compound, space group, system, method, remark, result, measured
Mg5Ga2 (pentamagnesium digallide), Ibam, unit cell chosen so that c < a < b, r2SCAN meta-GGA, -, a 6.943 Å; unit-cell edge length b 13.566 Å; cell parameter along the c axis 5.993 Å, "a = 7.017, b = 13.708, c = 6.02 Å (diffraction, on the paper's own axes)"
"AlN in the flat-layer P6_3/mmc-type hexagonal structure (planarity imposed), with Mg on 16.7% and Ta on 8.33% of cation sites", -, "epitaxially strained to the (0001) plane of the wurtzite phase at +3% biaxial strain, single Al36Mg8Ta4N48 SQS", r2SCAN+rVV10, not checked against measurements, lattice constant a 3.275 Å; cell parameter c 4.294 Å, -